First-principles data

With PBE+D3, we obtain for Na$_{2}$AuP in Cmcm a calculated minimum direct energy gap of 0.338 eV. Calculations on Cu$_{2}$NiSe$_{3}$ in P$\bar{6}$m2 (at 3 gigapascals) with DFT-PBE (remark: doubtful) yield a magnetic moment of 0.1 Bohr magnetons per atom. With B3LYP, we obtain for AgCuCl2 in P4/mmm a calculated band gap E$_{g}$ of 2.3 eV. With DFT-PBE, we obtain for Pb4SSeTe2 in Pmm2 a heat of formation of -0.5 eV per atom. Calculations on ZnTiCO in R3m (biaxial ε$_{∥}$ = +0.5%, (10$\bar{1}$0) plane) with PET-OMat-S (machine-learned potential) (remark: without LO-TO splitting) yield a highest optical phonon frequency at Γ of 737 1/cm. With DFT-PBE, we obtain for ordered Sn$_{0.75}$Si$_{0.25}$O$_{2}$ in R$\bar{3}$ an elastic stiffness constant C$_{33}$ of 413.8 GPa, an elastic stiffness constant C$_{44}$ of 89.45 GPa, a Hill-averaged Poisson ratio of 0.283, a polycrystalline longitudinal elastic wave velocity v$_{l}$ of 7.242 km/s, a polycrystalline shear wave velocity of 3.983 km/s and a Debye temperature from elastic wave velocities of 604.8 K. Calculations on MnO$_{2}$ in Pnnm (+1% [001] uniaxial strain) with MACE-MPA-0 (machine-learned potential) (remark: doubtful) yield an energy relative to the unstrained structure of 0.825 meV per atom and a uniaxial stress (tension positive) of 2.736 GPa. With DFT-r2SCAN, we obtain for TiAs in Fm$\bar{3}$m a cell volume per atom of 17 Å³/atom. As measured, unstrained TiS2 (C6 (CdI2 type), P-3m1) has an optical gap of 0.7 eV (298 K, near-stoichiometric, slightly Ti-rich). Calculations on TiS$_{2}$ in P$\bar{3}$m1 (at the lattice parameters of SnS$_{2}$) with DFT-HSE06 yield a calculated band gap E$_{g}$ of 1.1 eV. With PBE+D3(BJ), we obtain for ordered MoS$_{1.5}$Te$_{0.5}$ in P$\bar{6}$m2 a calculated band gap E$_{g}$ of 0.0 eV. In the lab, Mn3WO6 (R-3) shows a volume of 11.96 Å³/atom (diffraction). Calculations on Mn$_{3}$WO$_{6}$ in R3 with MACE-MPA-0 (machine-learned potential) yield a cell volume per atom of 12 Å³/atom. With DFT-PBEsol, we obtain for TiWCSi in R3m a N(E) within ~0.2 eV of E$_{F}$ of 0.746 states/eV per atom and an average v$_{F}$ of 3.910 10⁵ m/s. With DFT-PBEsol, we obtain for TiGe$_{3}$O$_{8}$ in Immm a frequency of the lowest Γ-point optical mode (negative values denote imaginary frequencies) of 92.49 1/cm, a mean electronic dielectric constant ε$_{∞}$ of 5.232 and a long-wavelength index of refraction (isotropic average) of 2.287. Calculations on HfSiO4 in P-3m1 (on the lattice of TiSiO4) with DFT-r2SCAN yield an avg. NN distance r$_{NN}$ of 1.683 angstrom and a mean distance d$_{avg}$ of the 4 nearest atoms from the Hf site of 1.840 angstrom. Calculations on CuCo$_{2}$AlO$_{4}$ in C2/m (biaxial ε$_{∥}$ = -1%, (001) plane) with DFT-PBE yield a distance from Al to its farthest first-shell neighbor of 1.856 angstrom and a (001) out-of-plane strain of 0.983 %. With vdW-DF-C09, we obtain for orthorhombic La$_{2}$TiO$_{5}$ (biaxial ε$_{∥}$ = +1%, (010) plane) a calculated band gap E$_{g}$ of 3.4 eV. With r2SCAN+D3(BJ), we obtain for ordered Sb$_{2}$Se$_{0.5}$Te$_{2.5}$ in P1 (remark: doubtful: the gap is so narrow that the bands may be inverted) a harmonic average of the effective mass of holes over crystal directions of 0.105 m_e. Calculations on Li4Pt2AgAl in R-3m with DFT-r2SCAN yield a N(E) within ~0.2 eV of E$_{F}$ of 0.253 states/eV per atom. Calculations on Ba$_{2}$Ag$_{2}$CSe in P$\bar{6}$m2 with DFT-PBEsol yield an a of 4.355 angstrom, a lattice parameter c of 8.896 angstrom, a theoretical density of 6.607 g/cc and an avg. NN distance r$_{NN}$ of 2.721 angstrom. With HSE06@PBE, we obtain for a free-standing 2D crystal of Sb$_{3}$GaSe$_{4}$Te$_{2}$ (+0.5% equibiaxial in-plane strain) (remark: doubtful: the k-points may have missed a band edge, or a crossing of bands) a calculated band gap E$_{g}$ of 0.9 eV. Calculations on ordered InSe$_{0.5}$S$_{0.5}$ in Pmn2$_{1}$ ((001) plane strained biaxially by +1.6%, remaining dimensions unchanged) with MACE-MPA-0 (machine-learned potential) yield an energy relative to the unstrained structure of 1.918 meV per atom and an avg. in-plane stress (+ = tension) of 0.676 GPa. As measured, unstrained BaTiO3 (Pm-3m) has a volume of 12.86 Å³/atom (diffraction). With DFT-PBE, we obtain for cubic BaTiO$_{3}$ in Pm$\bar{3}$m (biaxial ε$_{∥}$ = +2.4%, (001) plane) a cell volume per atom of 14 Å³/atom. With GW (G0W0 from PBE), we obtain for MgCdSSe in Pmm2 a calculated minimum direct energy gap of 2.788 eV. Calculations on CoNi4Si10 in I4/mmm (-1% uniaxial strain along [100]) with GFN1-xTB (tight binding) yield a cell volume per atom of 15 Å³/atom. Calculations on Co$_{3}$Pd$_{2}$Ge$_{2}$Si$_{3}$ in Cmmm with DFT-PBEsol yield a heat of formation of -0.3 eV per atom. With DFT-PBE, we obtain for Zr$_{2}$Cr$_{2}$WRe in C2/m a N(E) within ~0.2 eV of E$_{F}$ of 0.591 states/eV per atom. Calculations on LaBi2AlO6 in R3 with DFT-PBE yield a theoretical density of 7.635 g/cc, an avg. NN distance r$_{NN}$ of 2.090 angstrom, an a of 5.886 angstrom, a lattice parameter c of 14.78 angstrom and a mean distance d$_{avg}$ of the 6 nearest atoms from the Al site of 1.990 angstrom. With DFT-PBE, we obtain for a free-standing 2D crystal of WMoSe$_{3}$Te (uniaxial strain ε$_{xx}$ = +1.5%, x ∥ shortest lattice vector) a calculated band gap E$_{g}$ of 1.3 eV. Calculations on Ba2PbNbO6 in P4/mmm with MACE-MPA-0 (machine-learned potential) yield a cell volume per atom of 16 Å³/atom. Calculations on LiLaTi2O6 in I-42m (at 3 GPa) with RPBE (remark: doubtful) yield a harmonic average of the effective mass of holes over crystal directions of 2.377 m_e. Calculations on ordered Ge$_{0.625}$Si$_{0.375}$ in P3m1 with DFT-PBE yield a heat of formation of 0.0 eV per atom. Calculations on TiSi in Cmmm (-1.6% [001] uniaxial strain) with PET-MAD-S 1.6 (machine-learned potential) yield a frequency of the lowest Γ-point optical mode (negative values denote imaginary frequencies) of 154.2 1/cm.